Computed values

With PET-MAD-S 1.6 (machine-learned potential), we obtain for Ag1 Cl5 Li4 (R3m) (+1% uniaxial strain along [1-100]) an energy relative to the unstrained cell of 0.107 meV/atom and a uniaxial stress, positive in tension of 0.182 GPa. With SCAN, we obtain for Ge2 O7 Sc1 Y1 (C2) (remark: doubtful: it includes the strain energy of another functional's geometry) a formation energy of -2.87 eV per atom. Calculations on Al4 Co1 Ru2 (R3̄m) (+2% uniaxial strain along [11-20]) with GGA-PBEsol yield a volume of 14.2 Å³ per atom. With HISS, we obtain for C2 Mo2 N1 Nb1 (Amm2) a density of states within about 0.2 eV of the Fermi level of 0.097 states/eV per atom, a shear modulus (Hill average) of 274.2 GPa, a Young's modulus (Hill average) of 667.8 GPa, a Poisson's ratio (Hill average) of 0.218, a longitudinal speed of sound in a polycrystal of 9.326 km/s and a transverse speed of sound in a polycrystal of 5.601 km/s. With HSE, we obtain for Br2 Cl1 K3 (P3̄m1) a density of 2.453 g/cm³, a mean distance to the nearest neighbour of 3.263 Å, a lattice constant a of 4.635 Å, a lattice constant c of 11.37 Å and a mean distance from the K site to its 6 nearest neighbours of 3.280 Å. With GGA-PBEsol, we obtain for Be1 Ge1 Os1 (I4mm) a shear modulus (Hill average) of 170.1 GPa, a Young's modulus (Hill average) of 409.2 GPa, an elastic constant C11 of 423.4 GPa, an elastic constant C12 of 128.1 GPa and an elastic constant C13 of 123.2 GPa. Calculations on Nb2 O11 W2 (R3̄m) with rVV10 yield a bulk modulus of 53 GPa. With r²SCAN, we obtain for As1 Cd2 Cs1 K1 P1 (C2/m) a density of 4.440 g/cm³, a mean distance to the nearest neighbour of 2.946 Å, a lattice constant a of 22.94 Å, a lattice constant b of 4.486 Å, a lattice constant c of 7.767 Å and a β of the conventional cell of 109.8 °. Calculations on Ba1 Bi1 I1 O2 (I4mm) with r²SCAN+D3(BJ) yield a volume of 24.2 Å³ per atom. Measurements on Ba1 Bi1 I1 O2 (Cmcm) find a volume of 24.69 Å³/atom (diffraction). Calculations on AlB2-type scandium diboride (+0.8% biaxial strain in the (0001) plane) with HSE12s yield a theoretical band gap of 0.00 eV. Experiment gives unstrained ScB2 (P6/mmm) a band gap of 0 eV (a metal, no gap). With MACE-MPA-0 (machine-learned potential), we obtain for Nb2Os (P-3m1) a lowest optical phonon at the zone centre (negative if imaginary) of 119.1 cm⁻¹. With PBEsol+D3(BJ), we obtain for Cu3 Te2 (P3̄m1) a formation energy of 0.05 eV per atom. Calculations on Bi2 Cs1 Li5 (P3m1) with optB88-vdW (remark: without LO-TO splitting) yield a highest zone-center phonon frequency of 424 cm⁻¹. With r²SCAN, we obtain for Na6 O1 Te2 (P3̄m1) a volume of 23.1 Å³ per atom. Calculations on rock-salt HfN (Fm-3m) with r²SCAN yield a lattice constant a of 4.525 Å, a density of 13.80 g/cm³, a mean distance to the nearest neighbour of 2.263 Å and a mean distance from Hf to its 6 nearest neighbours of 2.263 Å. When it is measured, a = 4.526 Å (cubic) and the density is 13.8 g/cm³. Calculations on D019 MoIr₃ (+1.2% biaxial strain in the (11-20) plane) with GGA-PBEsol yield a volume of 14.4 Å³ per atom. Measurements on unstrained MoIr3 (P63/mmc) find a volume of 14.29 Å³/atom (diffraction). With HSE, we obtain for Ga2 Ge2 In2 Se3 Te3 (Amm2) a formation energy of -0.24 eV per atom. With GGA-PBEsol, we obtain for Sc3AlN4 (I4/mmm) (+1% biaxial strain in the (001) plane) an energy relative to the unstrained cell of 2.635 meV/atom and a mean in-plane stress, positive in tension of 4.174 GPa. Calculations on cinnabar (mercury sulfide) (P3₂21) with GGA-PBEsol yield a shear modulus (Hill average) of 14.10 GPa, a Young's modulus (Hill average) of 35.01 GPa, an elastic constant C11 of 38.04 GPa, an elastic constant C12 of 8.68 GPa, an elastic constant C13 of 15.83 GPa and an elastic constant C33 of 51.35 GPa. In experiments on it, the C11 is 35 GPa (α, 300 K), the C12 is 7.02 GPa (α (cinnabar), single crystal, constant electric field), the C13 is 8.66 GPa (α (cinnabar), single crystal, constant electric field) and the C33 is 50.92 GPa (α (cinnabar), single crystal, constant electric field). Calculations on Cd1 H6 Pt1 (R3̄) with r²SCAN yield a mean electron effective mass of 0.34 electron masses. With MACE-MPA-0+D3(BJ) (machine-learned potential), we obtain for Nd2 O9 W2 (P1̄) a bulk modulus of 109 GPa. Calculations on α-ZnP2 (P43212) (-0.75% uniaxial strain along [001]) with HISS yield a theoretical smallest direct gap of 2.536 eV. In experiments on unstrained ZnP2 (P41212), the smallest direct gap is 2.46 eV (optical spectra). Calculations on Ge1 Pd2 Si1 Ti2 (R3m) with SevenNet-l3i5 (machine-learned potential) yield a lowest optical phonon at the zone centre (negative if imaginary) of 49.53 cm⁻¹. Calculations on B2 N1 P1 (I4̄2d) (-1% uniaxial strain along [100]) with r²SCAN-L yield a volume of 8.6 Å³ per atom. With PBEsol+DMFT, we obtain for Pd1 Pt3 (I4/mmm) a theoretical band gap of 0.00 eV. With r²SCAN, we obtain for Nb1 Pt2 Ru1 (P4/mmm) a resistivity from phonons at 300 K (in the basal plane) of 22.77 μΩ cm, a resistivity from phonons at 300 K (along c) of 13.64 μΩ cm, an electron-phonon coupling constant λ of 0.365 and an electrons' mean free path at 300 K of 7.394 nm. With rev-vdW-DF2, we obtain for Sn3GeS8 (P1) a mean electron effective mass of 0.29 electron masses. Calculations on P2 Se1 (P2₁/m) with rSCAN (remark: doubtful: it includes the strain energy of another functional's geometry) yield a formation energy of -0.01 eV per atom. Calculations on RbOsF6 (R-3m) with r²SCAN yield a lowest optical phonon at the zone centre (negative if imaginary) of -42.75 cm⁻¹. With MVS, we obtain for eta-AuSn₄ (Ccce) (-0.8% uniaxial strain along [100]) a density of states within about 0.2 eV of the Fermi level of 0.369 states/eV per atom. Calculations on Cl6 In2 La1 Na1 (R3) with GGA-PBEsol yield a mean electronic relative permittivity of 3.532, a long-wavelength refractive index (mean over directions) of 1.879 and a birefringence (extraordinary less ordinary index) of -0.024. Calculations on Cd1 Hg3 S8 Zn4 (P3m1) with GGA-PBEsol yield a lowest optical phonon at the zone centre (negative if imaginary) of 17.96 cm⁻¹.